{"compound": "BaZr(BO3)2", "space_group": "R-3", "method": "r2SCAN, harmonic", "lowest zone-center optical phonon frequency from r2SCAN (imaginary modes shown as negative) [cm-1]": 75, "frequency of the top phonon branch at Γ at the r2SCAN level, ignoring LO-TO splitting [cm-1]": 1254, "lowest r2SCAN vibrational frequency among modes that double the unit cell (negative for an imaginary mode) [cm-1]": 23, "frequency of the leading phonon instability in r²SCAN (negative, 0 if no mode is unstable) [cm-1]": 0, "phonon cutoff frequency from r2SCAN [cm-1]": 1403, "r2SCAN phonon frequency averaged over all modes [cm-1]": 496}
{"compound": "LiAsN2", "space_group": "I-42d", "method": "r2SCAN, harmonic", "lowest zone-center optical phonon frequency from r2SCAN (imaginary modes shown as negative) [cm-1]": 297, "frequency of the top phonon branch at Γ at the r2SCAN level, ignoring LO-TO splitting [cm-1]": 850, "lowest r2SCAN vibrational frequency among modes that double the unit cell (negative for an imaginary mode) [cm-1]": 102, "frequency of the leading phonon instability in r²SCAN (negative, 0 if no mode is unstable) [cm-1]": 0, "phonon cutoff frequency from r2SCAN [cm-1]": 909, "r2SCAN phonon frequency averaged over all modes [cm-1]": 464}
{"compound": "Bi", "space_group": "I4_1/amd", "method": "r2SCAN+rVV10, harmonic", "lowest zone-center optical phonon frequency from r2SCAN (imaginary modes shown as negative) [cm-1]": 35, "frequency of the top phonon branch at Γ at the r2SCAN level, ignoring LO-TO splitting [cm-1]": 62, "lowest r2SCAN vibrational frequency among modes that double the unit cell (negative for an imaginary mode) [cm-1]": -20, "frequency of the leading phonon instability in r²SCAN (negative, 0 if no mode is unstable) [cm-1]": -20, "phonon cutoff frequency from r2SCAN [cm-1]": 84, "lab value": "Bi (rhombohedral (A7), R-3m): highest zone-centre phonon 98 cm⁻¹ (Raman)"}
{"compound": "BaTe", "space_group": "Pm-3m", "method": "r2SCAN+rVV10, harmonic", "lowest zone-center optical phonon frequency from r2SCAN (imaginary modes shown as negative) [cm-1]": 74, "frequency of the top phonon branch at Γ at the r2SCAN level, ignoring LO-TO splitting [cm-1]": 74, "lowest r2SCAN vibrational frequency among modes that double the unit cell (negative for an imaginary mode) [cm-1]": 30, "frequency of the leading phonon instability in r²SCAN (negative, 0 if no mode is unstable) [cm-1]": 0, "phonon cutoff frequency from r2SCAN [cm-1]": 133, "r2SCAN phonon frequency averaged over all modes [cm-1]": 74}